First-principles data

With PBEsol, we obtain for Ag2Cu3Al3 (C2/m) (at 6 GPa) a mean atomic volume of 13.5 A^3/atom.
Calculations on In2PI (P-6m2) with LDA yield a mean atomic volume of 35.5 A^3/atom.
When Ag2O (Pn-3m) is measured, the volume is 17.50 Å³/atom (diffraction). With r²SCAN, we obtain for cubic Ag2O (Pn-3m) a mean atomic volume of 17.9 A^3/atom.
When V5Si3 (I4/mcm) is measured, the volume is 13.21 Å³/atom (diffraction). With PBEsol, we obtain for hexagonal V₅Si₃ a mean atomic volume of 12.9 A^3/atom.
With SevenNet-0 (machine-learned potential), we obtain for Hf₃SiO₈ (Immm) a mean atomic volume of 11.5 A^3/atom.
Calculations on YMnGa (P4/nmm) with PET-OMat-S (machine-learned potential) yield a mean atomic volume of 19.8 A^3/atom.
Calculations on Si2CGe (R3m) with GFN1-xTB (tight binding) yield a mean atomic volume of 16.6 A^3/atom.
Calculations on Ni3CuBi2 (P-6m2) with r²SCAN yield a mean atomic volume of 15.9 A^3/atom.